Task: estimate the hybrid DFT (HSE06) result for CdZn3Te4 in P-4m2 (+0.8% biaxial strain in the (001) plane).
Answer: theoretical band gap 1.97 eV

Q: What does DFT (r2SCAN) give for Ba4BiSb3O10 in P1, triclinic?
A: The volume is 18.4 Å³/atom.

Q: What does DFT (r2SCAN) give for Rb2SnF2Cl4 in C2/m, monoclinic (on the lattice of Rb2GeF2Cl4)?
A: The lowest optical phonon at the zone centre (negative if imaginary) is -44.24 cm⁻¹.

Q: What does PET-MAD-S 1.6 (machine-learned potential) give for hexagonal tungsten disilicide (+1.6% uniaxial strain along [11-20], other dimensions held) (remark: without LO-TO splitting)?
A: The top optical phonon is 427 cm-1.
As measured, WSi2 (I4/mmm) has a highest zone-centre phonon of 450 cm⁻¹ (film, Raman scattering).

Task: estimate the r2SCAN+D3(BJ) result for thallium tin selenide (TlSnSe3) in P-31m, trigonal.
Answer: density 6.490 g/cm³, mean distance to the nearest neighbour 2.609 Å, lattice constant a 6.893 Å, lattice constant c 6.964 Å and mean distance from the Tl site to its 6 nearest neighbours 2.907 Å

Q: What does PET-OMat-S (machine-learned potential) give for scandium ruthenium boride (ScRu3B2) in P6/mmm, hexagonal?
A: The elastic constant C44 is 117.9 GPa, the Poisson's ratio (Hill average) is 0.339, the longitudinal speed of sound in a polycrystal is 6.516 km/s, the transverse speed of sound in a polycrystal is 3.219 km/s and the elastic Debye temperature is 460.7 K.

Q: What does PET-OMat-S (machine-learned potential) give for CuAsTe in P-3m1 (remark: without LO-TO splitting)?
A: The top optical phonon is 236 cm-1.

Q: What does DFT (PBEsol) give for CuGaSeTe in I212121, orthorhombic (+2.4% biaxial strain in the (100) plane, other dimensions held)?
A: The lowest optical phonon at the zone centre (negative if imaginary) is 61.58 cm⁻¹.

Q: What does PET-OMat-S (machine-learned potential) give for Nb6NiGa intermetallic in Pm-3, cubic (remark: without LO-TO splitting)?
A: The top optical phonon is 264 cm-1.

Q: What does DFT (r2SCAN) give for ZrGe (zirconium monogermanide) in Cmcm, orthorhombic (remark: without LO-TO splitting)?
A: The top optical phonon is 251 cm-1.

Q: What does hybrid DFT (HSE06) give for ordered CdGeP1.5As0.5 in C2, monoclinic?
A: The volume is 23.2 Å³/atom.

Q: What does SCAN+rVV10 give for A15 Nb3Bi?
A: The density of states within about 0.2 eV of the Fermi level is 0.354 states/eV per atom.